| Crystal | Symmetry | System | Functional | Remark | Theoretical minimum direct energy gap [eV] | measured |
|---|---|---|---|---|---|---|
| CsGeBrI2 | Pmm2 | - | DFT (PBEsol) | - | 0.524 | - |
| Cs2Au2I3Cl3 | Fmm2 | - | HSE06@PBE | - | 1.007 | - |
| AlIn3P4 | P-43m | - | PBE0 | - | 2.876 | AlIn3P4 (alloy, P63mc): band gap 2.05 eV (nanostructure, 300 K, cathodoluminescence) |
| Sr2H2ClBr | P4mm | - | GW (G0W0@PBE) | - | 5.901 | - |
| BiSbTe3 | P21/m | - | LDA (VWN) | doubtful: the gap is so narrow that the bands may be crossed or inverted | 0.043 | - |
| Sn2GeSiO8 | Pm | under biaxial strain of +1.5% in the (001) plane, other dimensions fixed | HSE06@PBE | - | 2.955 | - |
| Sc3Al2N5 | R-3m | [0001] axis strained uniaxially by -1.5% | revTPSS | - | 1.349 | - |
| Ge2SnMgO4 | P4mm | - | HSE06@PBE | - | 2.615 | - |